| compound | symmetry | system | functional | remark | result | measured |
|---|---|---|---|---|---|---|
| monoclinic O₆Si₂Zr | C2/m | - | PBEsol | doubtful | m_h* (harmonic average over directions) 1.390 m_e | - |
| CsHBrI | Pm | - | PBEsol | - | low-frequency dielectric constant 7.0 | - |
| TaNb3Ni2 | Amm2 | - | HSE06 | without LO-TO splitting | highest Γ-point phonon frequency 257 cm-1 | - |
| CdSn2As2 | R-3m | - | r²SCAN+rVV10 | - | softest optical mode frequency at q = 0 (negative if unstable) 66.28 cm-1 | - |
| MgCd2Te3 | P3m1 | - | LDA | - | calculated energy gap 1.01 eV | - |
| orthorhombic GePb₃S₃Se | Pmmm | - | PBEsol | without LO-TO splitting | highest Γ-point phonon frequency 204 cm-1 | - |
| TiSn2Te6 | P-31m | - | r²SCAN+D3(BJ) | doubtful | electronic density of states near the Fermi level (within about 0.2 eV) 0.775 states/eV per atom | - |
| hexagonal NV₂Zn | P6₃/mmc | lattice fixed to that of Ti₂ZnN | r2SCAN | - | phonon-limited basal-plane resistivity at room temperature 49.60 micro-ohm cm; ρ_ph(300 K) along c 52.21 micro-ohm cm; λ_e-ph 0.515; mean free path l_e of conduction electrons at room temperature 2.908 nm | - |
| rhombohedral CGePt₂Zr₂ | R3m | - | PBEsol | - | ΔH_f -0.24 eV per atom | - |
| orthorhombic HfSi₆V₂ | C222 | - | MS-PBEl | - | atomic volume 13.8 Å³/atom | - |
| NiAu2In | P4/mmm | - | PBEsol | without LO-TO splitting | highest Γ-point phonon frequency 175 cm-1 | - |
| tetragonal Ga₅IrLa | P4/mmm | - | LDA | - | calculated energy gap 0.00 eV | - |
| tetragonal Ag₄Ga₂La | I4/mmm | - | HSE06 | - | ΔH_f -0.23 eV per atom | - |
| trigonal Ca₂S₃Sr | P-3m1 | - | PBEsol | - | softest optical mode frequency at q = 0 (negative if unstable) 105.7 cm-1; average high-frequency dielectric constant 5.108; average lattice thermal conductivity at room temperature 8.936 W m-1 K-1; phonon thermal conductivity perpendicular to the c-axis at room temperature 9.817 W m-1 K-1; lattice thermal conductivity κ_L along c at room temperature 7.174 W m-1 K-1; average lattice thermal conductivity of the isotopically pure crystal at room temperature 9.192 W m-1 K-1 | - |
| InGa3NAs3 | Pm | - | MS-PBEl | - | atomic volume 21.1 Å³/atom | - |
| tetragonal KNa₂O₄P | I-42m | - | r2SCAN | - | average electron effective mass 0.50 m_e | - |
| trigonal ILaPt | P-3m1 | - | MGGAC | doubtful | m_h* (harmonic average over directions) 0.929 m_e | - |
| cubic Ca₄O₁₂PbZr₃ | Im-3m | - | HSE06 | - | calculated lowest direct bandgap 4.537 eV; m_h* (harmonic average over directions) 1.257 m_e | - |
| B2 CuPd | Pm-3m | pressurized to 16 GPa | LDA | - | atomic volume 11.8 Å³/atom | CuPd (Pm-3m) at ambient pressure: volume = 13.34 Å³/atom (diffraction) |
| monoclinic AuBi₃Fe | P2₁/m | - | r2SCAN | without LO-TO splitting | highest Γ-point phonon frequency 242 cm-1 | - |
| monoclinic Cd₂PbSe₄Zn | Pm | +2.4% equibiaxial strain in (001) | SevenNet-0 (machine-learned potential) | without LO-TO splitting | highest Γ-point phonon frequency 178 cm-1 | - |
| orthorhombic As₂Ga₄InSb₃ | Imm2 | -1% equibiaxial strain in (001) | r2SCAN | - | lattice parameter a 4.219 Å; length of lattice vector b 21.14 Å; unit cell dimension c 6.090 Å; theoretical density 5.556 g/cm3; mean nearest-neighbor separation 2.536 Å; min. As–1NN distance 2.451 Å | - |
| orthorhombic IrNiW₂ | Pmm2 | uniaxial [100] strain of +3% | r2SCAN | - | softest optical mode frequency at q = 0 (negative if unstable) 91.11 cm-1 | - |
| Mg2CdZnS4 | I-42m | - | LC-ωPBE | - | atomic volume 21.9 Å³/atom | - |
| monoclinic AgAl₄Au₄Sr₂Zn | C2/m | - | r2SCAN | - | lattice parameter a 16.82 Å; length of lattice vector b 4.403 Å; unit cell dimension c 7.621 Å; theoretical density 8.207 g/cm3; mean nearest-neighbor separation 2.727 Å; lattice parameter β (conventional cell) 116.9 deg | - |
| rhombohedral C₂Hf₂Zr | R-3m | - | LDA | - | electronic density of states near the Fermi level (within about 0.2 eV) 0.428 states/eV per atom | - |
| tetragonal InScY | P4/nmm | - | HSE06 | doubtful: it includes the strain energy of another functional's geometry | ΔH_f -0.47 eV per atom | - |
| monoclinic LaSTe₃Tl₂Y | Pm | - | PBEsol | - | ΔH_f -1.15 eV per atom | - |
| FeBiO4 | Cmmm | - | HSE06 | - | magnetic moment 0.83 μB/atom | - |
| cubic BrF₃Na₄ | Pm-3m | - | r2SCAN | - | theoretical density 2.830 g/cm3; mean nearest-neighbor separation 2.560 Å; lattice parameter a 5.121 Å; mean nearest-neighbour (NN) distance of fluorine for a coordination number of 6 2.560 Å; mean nearest-neighbour (NN) distance of bromine for a coordination number of 6 2.560 Å | - |
| orthorhombic Si₇Sn | Pmm2 | - | PET-OMAD-S (machine-learned potential) | - | atomic volume 21.5 Å³/atom | - |
| Ba4La2AlInO2 | I4/mmm | - | MACE-MPA-0 (machine-learned potential) | without LO-TO splitting | highest Γ-point phonon frequency 232 cm-1 | - |